1. AlB2-type titanium diboride: vdW-DF-cx elastic constant C33 458 GPa, elastic constant C44 267 GPa, elastic constant C66 293 GPa [experimental value: C33 440 GPa (single crystal), C44 250 GPa (hexagonal, single crystal, 298 K), C66 299 GPa (single crystal, 300 K, rectangular parallelepiped resonance)]
2. C1b SnPtMn: r2SCANh net magnetic moment 1.43 μB per atom [experimental value: saturation moment per atom 1.17 μB (C1b)]
3. uranous oxide [#225]: LDA spin moment of U 1.60 μB [experimental value: ordered moment 1.78 μB (fluorite, single crystal, for U, 5 K, neutron diffraction)]
4. rutile chromium(IV) oxide: r2SCAN lattice constant a 4.405 Å [experimental value: a = 4.41, c = 2.91 Å (tetragonal)]
5. tetragonal Nb$_5$Ge$_3$: rev-vdW-DF2 net magnetic moment 0.00 μB per atom
6. trigonal CsTa3O6(SeO3)2 [P-3m1]: RPBE lattice constant a 5.629 Å, lattice constant c 11.389 Å [experimental value: a = 5.515, c = 10.571 Å (293 K, diffraction)]
7. Rb$_2$In$_2$Te$_6$O$_{16}$ [#2], on the r2SCAN structure: r2SCAN with independent particles and HSE06's gap, where absorption reaches 1 per μm (remark: by direct transitions alone, 0.13 eV above the indirect gap) calculated optical gap 4.44 eV
8. K3Cr2P3S12 [P21/c]: vdW-DF3-opt2 (remark: it relaxed far from the starting structure) volume 25.2 Å³ per atom [experimental value: volume 26.15 Å³/atom (diffraction)]